First-principles data

Formula; Space group; Case; Functional; Remark; Result; experiment
Ag3SnP7; P2_1/m, monoclinic; +3% biaxial strain in the (001) plane; PET-MAD-S 1.6 (machine-learned potential); -; V/N 21.1 Å³ per atom; unstrained Ag3SnP7 (P21/m): volume 19.82 Å³/atom (diffraction)
MoVSe4; P-6m2, hexagonal; -; WC; -; calculated bandgap 0.00 eV; -
Ca4Ni5As5; Cmcm, orthorhombic; -; PBE; -; magnetic moment per atom 0.00 Bohr magnetons per atom; -
BaSrZr2O6; Pmm2, orthorhombic; +1.5% biaxial strain in the (001) plane, other dimensions held; r2SCAN; -; conduction-band effective mass 0.57 m₀; -
IrCoAl2; P4/mmm, tetragonal; +2% uniaxial strain along [110]; rSCAN; -; calculated bandgap 0.00 eV; -
Mo4Te7S; Cm, monoclinic; -1.5% biaxial strain in the (001) plane; rev-vdW-DF2; -; V/N 23.9 Å³ per atom; -
BaMn2O3; Cmmm; -; PBE; -; "D(E) averaged from about 0.2 eV below to about 0.2 eV above EF 0.342 states/eV per atom; spin polarisation in the vicinity of the Fermi level -23.24 %; max. atomic spin moment ms 3.540 μ_B"; BaMn2O3 (monoclinic low-temperature antiferromagnetic phase, C2/m): ordered moment 4.7 μB (for Mn, neutron powder diffraction)
CsH2PO4; P21; -; r2SCAN; -; "wavenumber of the lowest-lying optical phonon at the Brillouin zone centre (negative if imaginary) 44.77 cm^-1; average high-frequency dielectric constant 2.313; orientationally averaged refractive index in the long-wavelength limit 1.521"; CsH2PO4 (P21/m): refractive index 1.524 (at 589 nm, greatest principal value, optical microscopy)
B4SbP3; P-43m; +3% biaxial strain in the (110) plane, other dimensions held; PBE+D3(BJ); -; hole effective mass (harmonic mean over directions) 0.292 m₀; -
Bi4CoNi3O12; P-1, triclinic; -; PBE+U; -; V/N 12.3 Å³ per atom; -
delta-TiH2; -; -1.2% uniaxial strain along [111]; PET-MAD-S 1.6 (machine-learned potential); without LO-TO splitting; highest phonon wavenumber at q = 0 (without LO–TO splitting) 1349 cm^-1; -
MnZnTiO4; Imma, orthorhombic; +1.5% uniaxial strain along [001]; PBE; -; "longest O–neighbour distance in the first coordination sphere 2.272 Å; mean transverse strain ε_trans -0.520 %"; -
CuInO2; P63/mmc; on the lattice of CuGaO2; PBEsol; -; calculated lowest direct bandgap 1.360 eV; -
CaPbZr2O6; Pmm2, orthorhombic; -; HSE06; -; calculated lowest direct bandgap 4.586 eV; -
CdZnS2; Pm, monoclinic; -; PBE; doubtful: it includes the strain energy of another functional's geometry; ΔHf -0.71 eV per atom; -
trigonal Te; P3121; +1% biaxial strain in the (0001) plane; PBEsol; without LO-TO splitting; highest phonon wavenumber at q = 0 (without LO–TO splitting) 127 cm^-1; unstrained Te (trigonal, P3121): highest zone-centre phonon 140 cm⁻¹ (300 K, Raman scattering)